Q: What does PBEsol give for Ag3Ir4 (space group I4/mmm, #139)?
A: The frequency of the lowest Γ-point optical mode (negative values denote imaginary frequencies) is 40.03 1/cm.

Q: What does SevenNet-l3i5 (machine-learned potential) give for SnIn2Hf5 (space group I4/mmm, #139)?
A: The frequency of the lowest Γ-point optical mode (negative values denote imaginary frequencies) is 64.22 1/cm.

Q: What does SevenNet-l3i5+D3(BJ) (machine-learned potential) give for Li2BaGeSSe3 (space group P1, #1)?
A: The frequency of the lowest Γ-point optical mode (negative values denote imaginary frequencies) is 55.42 1/cm.

Task: estimate the PBEsol result for alpha-Ga2O3 (space group R-3c).
Answer: frequency of the lowest Γ-point optical mode (negative values denote imaginary frequencies) 150.7 1/cm, average ε_∞ 4.372, orientationally averaged refractive index in the long-wavelength limit 2.091 and birefringence (n_e − n_o) -0.030
Measurements on it find an electronic permittivity of 3.69 (α, corundum). Measurements on Ga2O3 (R-3c) find a refractive index of 2.01 (film, 269 nm, at 633 nm, spectroscopic ellipsometry).

Q: What does PET-MAD-S 1.6 (machine-learned potential) give for CuAu2Sb (space group P4/mmm, #123)?
A: The frequency of the lowest Γ-point optical mode (negative values denote imaginary frequencies) is -40.39 1/cm.

Q: What does PET-MAD-S 1.6 (machine-learned potential) give for alpha-NbO2 (space group I41/a) (at 6 GPa)?
A: The frequency of the lowest Γ-point optical mode (negative values denote imaginary frequencies) is 51.76 1/cm.

Task: estimate the PET-MAD-S 1.6 (machine-learned potential) result for Sc3HfBe8 (space group Fmmm, #69).
Answer: frequency of the lowest Γ-point optical mode (negative values denote imaginary frequencies) -205.9 1/cm

Task: estimate the MACE-MPA-0 (machine-learned potential) result for Sr2AlGaSn2H2 (space group P3m1).
Answer: frequency of the lowest Γ-point optical mode (negative values denote imaginary frequencies) 39.30 1/cm

Q: What does PET-MAD-S 1.6+D3(BJ) (machine-learned potential) give for ordered Rb0.5Cs0.5ScS2 (space group P-6m2, #187)?
A: The frequency of the lowest Γ-point optical mode (negative values denote imaginary frequencies) is 56.11 1/cm.

Q: What does AM05 give for AlB2-type HfB2 (space group P6/mmm)?
A: The frequency of the lowest Γ-point optical mode (negative values denote imaginary frequencies) is 457.0 1/cm.

Q: What does rVV10 give for COTe (space group R3m, #160) (under uniaxial strain of -1% in the [11-20] direction) (remark: doubtful: the differences between the cells may be largely numerical noise or rounding)?
A: The frequency of the lowest Γ-point optical mode (negative values denote imaginary frequencies) is 80.30 1/cm.

Q: What does PBEsol give for Sn2FeSrGe (space group I4mm, #107)?
A: The frequency of the lowest Γ-point optical mode (negative values denote imaginary frequencies) is 71.36 1/cm.

Task: estimate the r2SCAN result for a nanosheet of ordered W0.5Mo0.5S1.5Se0.5 (uniaxial ΔL/L_0 = +2% along the in-plane direction orthogonal to a shortest lattice vector).
Answer: frequency of the lowest Γ-point optical mode (negative values denote imaginary frequencies) 124.2 1/cm

Task: estimate the EAM (force field) result for Al4Cu3CoTa4 (space group Amm2, #38).
Answer: frequency of the lowest Γ-point optical mode (negative values denote imaginary frequencies) -60.09 1/cm

Q: What does SevenNet-l3i5 (machine-learned potential) give for Pt7LuCa2P3 (space group I-4m2, #119)?
A: The frequency of the lowest Γ-point optical mode (negative values denote imaginary frequencies) is 38.40 1/cm.

Task: estimate the SevenNet-0 (machine-learned potential) result for ordered Mg1.5Cd0.5Ag (space group P4/mmm, #123) (remark: doubtful: it relaxed to a cell whose proportions differ from the given one's by over 8%).
Answer: frequency of the lowest Γ-point optical mode (negative values denote imaginary frequencies) 59.34 1/cm

Task: estimate the PET-OMat-S (machine-learned potential) result for ordered Cd0.5Hg0.5S0.25Se0.5Te0.25 (space group Amm2, #38).
Answer: frequency of the lowest Γ-point optical mode (negative values denote imaginary frequencies) 17.17 1/cm

Q: What does PBEsol give for Sn3Pb3S4Se2 (space group P3m1, #156)?
A: The frequency of the lowest Γ-point optical mode (negative values denote imaginary frequencies) is 30.52 1/cm.

Task: estimate the PBEsol result for BiCs6SbSe6 (space group R3m, #160).
Answer: frequency of the lowest Γ-point optical mode (negative values denote imaginary frequencies) 19.24 1/cm, strong optical absorption onset E_onset at 10 μm⁻¹ 2.414 eV, spectral reflectance at 589 nm 23.73 %, refractive index at a wavelength of 589 nm 2.894, extinction coefficient κ (λ = 589 nm) 0.122 and refractive index at a wavelength of 193 nm 1.489

Task: estimate the PET-OMat-S (machine-learned potential) result for Pd3PtGe2 (space group P-6m2, #187).
Answer: frequency of the lowest Γ-point optical mode (negative values denote imaginary frequencies) -77.24 1/cm

Q: What does MACE-MPA-0 (machine-learned potential) give for CrV10 (space group C2/m, #12)?
A: The frequency of the lowest Γ-point optical mode (negative values denote imaginary frequencies) is 160.0 1/cm.

Q: What does rVV10 give for C8H6S2 (space group P21/c) (+3.6% shear strain between [001] and [010])?
A: The frequency of the lowest Γ-point optical mode (negative values denote imaginary frequencies) is 34.85 1/cm.

Task: estimate the SevenNet-0 (machine-learned potential) result for Ni12CoMn3 (space group P4/mmm, #123).
Answer: frequency of the lowest Γ-point optical mode (negative values denote imaginary frequencies) 65.98 1/cm

Q: What does PET-MAD-S 1.6 (machine-learned potential) give for Ag3Ba2Se2S2 (space group I4/mmm, #139)?
A: The frequency of the lowest Γ-point optical mode (negative values denote imaginary frequencies) is 12.29 1/cm.

Task: estimate the PET-OMAD-S+D3(BJ) (machine-learned potential) result for C4H6Cl10Si4 (space group P-1) (at 4 GPa).
Answer: frequency of the lowest Γ-point optical mode (negative values denote imaginary frequencies) 79.18 1/cm

Q: What does r2SCAN give for NiIr2Cu3 (space group Pmmm)?
A: The frequency of the lowest Γ-point optical mode (negative values denote imaginary frequencies) is 74.74 1/cm.

Q: What does PET-OMat-S (machine-learned potential) give for Ir2Nb (space group Fd-3m, #227)?
A: The frequency of the lowest Γ-point optical mode (negative values denote imaginary frequencies) is -99.54 1/cm.

Task: estimate the r2SCAN result for GaRhLi2 (space group F-43m, #216) ((001)-plane biaxial strain: +2.4%).
Answer: frequency of the lowest Γ-point optical mode (negative values denote imaginary frequencies) 163.9 1/cm

Q: What does SevenNet-0 (machine-learned potential) give for In3Fe (space group P42/mnm, #136) (remark: doubtful: it relaxed to a cell whose proportions differ from the given one's by over 8%)?
A: The frequency of the lowest Γ-point optical mode (negative values denote imaginary frequencies) is 17.83 1/cm.

Task: estimate the SevenNet-l3i5 (machine-learned potential) result for Pd8IrCoNb2 (space group P-4m2, #115).
Answer: frequency of the lowest Γ-point optical mode (negative values denote imaginary frequencies) -100.7 1/cm

Q: What does AM05 give for antiperovskite InLa3N (space group Pm-3m, #221) (+4.5% (001) biaxial strain, out-of-plane dimension fixed)?
A: The frequency of the lowest Γ-point optical mode (negative values denote imaginary frequencies) is 74.72 1/cm.

Q: What does rev-vdW-DF2 give for AlPt2Ti (space group P4/mmm, #123) ((001)-plane biaxial strain: -2%)?
A: The frequency of the lowest Γ-point optical mode (negative values denote imaginary frequencies) is 76.43 1/cm.